formula, symmetry, system, method, remark, computed band gap [eV], experiment
B2NP, Amm2, -, LDA, -, 0.88, -
AlNbO4, P-4m2, -, HSE, -, 3.58, -
La2YAlO6, Amm2, -, GGA-PBEsol, -, 2.74, -
In3GaSe3S, -, "2D sheet, -0.75% biaxial strain in its plane", GGA-PBEsol, -, 1.61, -
Pb2SSe, P4/mmm, -, LDA, doubtful: the gap is so narrow that the bands may be crossed or inverted, 0.04, "PbS0.5Se0.5 (alloy, Fm-3m): band gap 0.33 eV (300 K)"
MnFe, P4/mmm, on the lattice of MnGa, GGA-PBE, -, 0.00, -
Cu2InGaO4, C2/m, -, AM05+U, -, 0.98, -
VWCr2N2, P4mm, on the lattice of NbWCr2N2, GGA-PBE, doubtful, 0.00, -
WZrS2Te2, P-6m2, -, optB88-vdW, -, 0.00, -
MgZnO2, P3m1, +2% biaxial strain in the (0001) plane, HSE06@PBE, -, 3.56, "Mg0.5Zn0.5O (alloy): band gap 4.5 eV (film, metastable solid solution)"
Na3SbSeS3, R3m, -2.25% biaxial strain in the (0001) plane, GW (G0W0 from PBE), -, 3.17, -
wurtzite GaN, P63mc, -, GW (G0W0 from PBE), -, 2.92, band gap 3.4 eV (2H)
GaAlPAs, P3m1, -1% biaxial strain in the (0001) plane, GW (G0W0 from PBE), -, 1.66, -
Zn4SnSiO8, I-4, -1.5% biaxial strain in the (110) plane, HSE06@PBE, -, 3.63, -
FeSi-type OsSi, P213, -, GW (G0W0 from PBE), -, 0.84, "band gap 0.34 eV (cubic FeSi type, 300 K)"
GaSe, -, "2D sheet, +0.8% biaxial strain in its plane", PBE0@PBE, -, 3.45, -
La3LuO6, Cm, -, HSE, -, 5.42, -
AgCu5Sn2, Pm, -, r2SCAN+rVV10, -, 0.00, -
NaLuTi2O6, Amm2, at 2.5 GPa, GGA-PBE, -, 2.48, -
TaMoS4, P-6m2, +1.5% biaxial strain in the (0001) plane, r2SCAN+rVV10, -, 0.00, -
Sr4MgTi3O10, I4/mmm, -, GGA-PBEsol, -, 0.00, -
BaSrHf2O6, P4/mmm, +1.5% biaxial strain in the (110) plane, HSE06@PBE, -, 5.27, -
TiWGe2Si2, C2, -, RPBE, -, 0.00, -
SrTl, Pm-3m, +1.2% biaxial strain in the (001) plane, r²SCAN, -, 0.00, -